Simulation summary

compound, space group, system, method, remark, result, lab value
AsCrS4, -, "sheet, with the lattice vectors of CrPS4", HSE06 hybrid DFT, -, total magnetic moment per atom 0.50 μB/atom, -
ScHSSe, Cmc21, +3% biaxial strain in the (010) plane, MN15-L, -, threshold energy for strong absorption (10 per micrometer) 3.001 eV; reflectivity R(λ = 589 nm) 19.08 %; refractive index at a wavelength of 589 nm 2.551; extinction coefficient k at 589 nm 0.006; refractive index at a wavelength of 193 nm 1.727; extinction coefficient k at 193 nm 1.209, -
Mg2Hg3SSe4, R3m, -, HSE06 hybrid DFT, -, formation energy from the elements -0.73 eV per atom, -
C14H10Ga2Cl4O4, "P-1, no. 2", -, rVV10, -, V/N 13.0 Å³ per atom, -
AlCuIrZr, "P-43m, no. 215", -, DFT-LDA, -, V/N 15.1 Å³ per atom, -
Ni2Sc2Zn, "Immm, no. 71", (010) plane strained biaxially by -2.25%, PET-OMAD-S (machine-learned potential), -, V/N 15.0 Å³ per atom, -
Al4SSe4Te, "Pmm2, no. 25", (100) plane strained biaxially by +3%, r2SCAN meta-GGA, doubtful, harmonic average of the effective mass of holes over crystal directions 1.690 m0, -
H4N2Yb, "I41/amd, no. 141", -, HSE06 hybrid DFT, -, cell parameter a 5.049 Å; c-axis lattice parameter 10.46 Å; density ρ 5.113 g/cm3; average nearest-neighbour interatomic distance 1.222 Å, "a = 5.193, c = 10.419 Å (tetragonal)"
GeHfTa, "P4/nmm, no. 129", P = 7.5 GPa, M11-L, -, theoretical energy band gap 0.00 eV, -
C8H9N3O2Se2, "P-1, no. 2", with the lattice vectors of C8H9N3O2S2, r2SCAN+D3(BJ), -, G_H 8.41 GPa; E_Hill 22.31 GPa; Poisson's ratio (Voigt–Reuss–Hill average) 0.327, -
CoGe4Pt3, "Pm, no. 6", -, OFR2, doubtful: it includes the strain energy of another functional's geometry, formation energy from the elements -0.42 eV per atom, -
Al3As5BGa, "R3m, no. 160", ordered R3m structure with 29% unlike-atom pairs, GGA-PBEsol, -, V/N 21.1 Å³ per atom, -
Li3Au8, C2/m, on the lattice of Pd3Au8, r2SCAN meta-GGA, -, density of states within about 0.4 eV of the Fermi energy 0.247 states/eV per atom, -
CdTe, "P63/mmc, no. 194", P = 4 GPa, AM05, doubtful, density of states within about 0.2 eV of the Fermi energy 0.304 states/eV per atom, -
LaNiO6Br, P312, on the lattice of LaNiO6I, CHGNet 0.3.0 (machine-learned potential), -, bulk modulus 80 GPa, -
Ag2Sn, "Cmcm, no. 63", -, GGA-PBEsol, -, V/N 19.1 Å³ per atom, -
Ga6Mo, "Fm-3m, no. 225", -, PET-OMat-S (machine-learned potential), doubtful: the cell is unstable against strain in DFT, aggregate compressional wave velocity V_P 4.636 km s⁻¹; transverse sound velocity v_t of the polycrystalline aggregate 2.660 km s⁻¹; Debye temperature Θ_D from the average sound velocity 340.8 K, -
Cu3Sr, "R-3m, no. 166", -, GGA-PBEsol, -, lowest Γ-point phonon frequency excluding acoustic modes (imaginary reported as negative) 68.21 cm^-1, -
CuIn2AsSe2, I-4m2, -, GGA-PBEsol, -, bulk modulus 60 GPa, -
MoWCo4Ni2, Cmmm, -, r2SCAN meta-GGA, -, density of states within about 0.2 eV of the Fermi energy 1.081 states/eV per atom, -
Cu4CdHgCl8, Amm2, -, SCAN+rVV10, -, conduction-band effective mass 0.32 m0, -
Sr2NbO4, I4/mmm, -, GGA-PBEsol, -, bulk modulus 140 GPa, -
Cd3S3Te4Zn4, "R3m, no. 160", -, PET-OMat-S (machine-learned potential), -, formation energy from the elements -0.50 eV per atom, -
Au5InPd6, "P2/m, no. 10", -, TM, "doubtful: the average over energy may be far from the value at the Fermi level itself, and can even change the other way", density of states within about 0.4 eV of the Fermi energy 0.499 states/eV per atom, -
AlCa4Co2GaIr2, "C2, no. 5", -, HSE06 hybrid DFT, -, density of states within about 0.2 eV of the Fermi energy 0.336 states/eV per atom; spin polarization near the Fermi level 13.57 %; largest atomic spin magnetic moment 1.867 μ_B, -
AgCaSb, "Pnma, no. 62", (001) plane strained biaxially by +1.5%, PET-OMAD-S (machine-learned potential), -, V/N 24.4 Å³ per atom, unstrained AgCaSb (Pnma): volume 24.75 Å³/atom (diffraction)
La2Hf2O5Se2, I4/mmm, +1.5% biaxial strain in the (001) plane, HSE06 hybrid DFT, -, theoretical minimum direct band gap 2.974 eV, -
Cu4GeSiTe6, "Cm, no. 8", (100) plane strained biaxially by -2.4%, HSE06 hybrid DFT, -, density of states within about 0.4 eV of the Fermi energy 0.099 states/eV per atom; strain energy 11.10 meV/atom; mean in-plane stress (negative in compression) -2.837 GPa, -
Hg5Mg2Te7, "R-3m, no. 166", -, GGA-PBEsol, -, V/N 26.9 Å³ per atom, -
CoIr2Mo, "Ama2, no. 40", -, TM, -, density of states within about 0.2 eV of the Fermi energy 0.635 states/eV per atom; spin polarization near the Fermi level 6.18 %; largest atomic spin magnetic moment 1.108 μ_B, -
paramontroseite VO2, Pnma, -, GGA-PBEsol, -, density of states within about 0.4 eV of the Fermi energy 0.512 states/eV per atom; spin polarization near the Fermi level 85.88 %; largest atomic spin magnetic moment 0.772 μ_B, -
Zn2Sb2O7, C2/m, -, r2SCAN50, -, theoretical energy band gap 6.87 eV, -